First-principles data

Formula, Space group, Method, ΘD [K], expt.
rhombohedral nickel subsulphide, -, B3LYP, 422, -
SmCrO3 (samarium orthochromite), No. 62, r2SCAN0, 575, -
Er3Al5O12 garnet, -, HSEsol, 644, Debye temperature 630 K
rock-salt sodium fluoride, -, r2SCAN0, 514, "Debye temperature 492 K (NaCl structure, 298 K, from elastic constants)"
AlB2-type TaB2, P6/mmm, HSEsol, 679, "Debye temperature 452 K (calorimetric, low-temperature heat capacity)"
CoLuC2, No. 38, HSE06+D3, 514, "Debye temperature 444 K (orthorhombic CeNiC2-type, calorimetric, low temperature specific heat)"
spinel CuRh2S4, Fd-3m, B3LYP, 224, -
rock-salt sodium iodide, -, HSE06+D3, 182, "Debye temperature 164 K (rocksalt, calorimetric, low-temperature limit)"
orthorhombic neodymium gallium oxide, -, HSEsol, 518, "Debye temperature 514.2 K (77 K, from elastic constants, ultrasonic elastic constants)"
211 MAX phase AlNb2C, -, HSEsol, 602, "Debye temperature 540 K (polycrystal, calorimetric, low-temperature heat capacity)"
half-Heusler BiPtLu, No. 216, r2SCAN0, 233, "Debye temperature 190 K (cubic half-Heusler, calorimetric, specific heat)"
α-elemental bismuth, -, r2SCAN0, 129, Debye temperature 119 K (low-temperature value)